compound & space group & theory & remark & result & measured \\
\hline
PbCl2-type tin dichloride & - & HSEsol & - & formation energy per atom -1.04 eV per atom & formation enthalpy = -325 kJ/mol (298 K) \\
baddeleyite (zirconium oxide) & - & RPBE & - & mean atomic volume 12.3 Å³/atom & volume = 11.74 Å³/atom (diffraction) \\
LuNiC2 & Amm2, orthorhombic & GGA-PBE & - & unit-cell edge length a 3.478 angstrom; b-axis lattice constant 4.492 angstrom; c-axis lattice parameter 5.954 angstrom & a = 3.447, b = 4.473, c = 5.979 Å (orthorhombic CeNiC2-type, Amm2 setting, powder XRD, on the paper's own axes) \\
demicheleite-(I) (BiSI) & Pnma & LDA & - & formation energy per atom -0.43 eV per atom & formation enthalpy = -116.3 kJ/mol (powder, 298 K, decomposition pressure measurements) \\
hübnerite (manganese tungsten oxide) & - & r2SCAN+rVV10 & - & compression modulus 146 GPa & bulk modulus = 131 GPa (single crystal, high-pressure single-crystal diffraction of Macavei and Schulz) \\
zirconium dodecaboride (ZrB12) & Fm-3m, cubic & rev-vdW-DF2 & - & formation energy per atom -0.24 eV per atom & - \\
spinel manganous ferrite & Fd-3m, cubic & PBE+D3 & D3 may have made this false & compression modulus 158 GPa & bulk modulus = 185 GPa (spinel) \\
orthorhombic osmium diboride & - & GGA-PBEsol & - & unit-cell edge length a 2.862 angstrom; b-axis lattice constant 4.667 angstrom; c-axis lattice parameter 4.064 angstrom & a = 2.873 Å (powder XRD, on the paper's own axes) \\
hausmannite (trimanganese tetroxide) & - & B3LYP & - & unit-cell edge length a 5.789 angstrom; c-axis lattice parameter 9.639 angstrom & a = 5.76, c = 9.44 Å (hausmannite) \\
BaTi4O9 & Pmmn & r²SCAN & - & static k value 46.6 & static permittivity = 38 (ceramic, at 4 GHz) \\
GaMo4S8 & F-43m, cubic & HSE06+D3 & - & calculated bandgap energy 0.91 eV & - \\
Co3Al2Si3O12 & Ia-3d & vdW-DF-cx & - & polycrystalline shear modulus G 87.5 GPa; polycrystalline elastic modulus E 226 GPa; aggregate Poisson's ratio 0.289; stiffness matrix element C11 300 GPa; stiffness matrix element C12 118 GPa; stiffness matrix element C13 118 GPa & - \\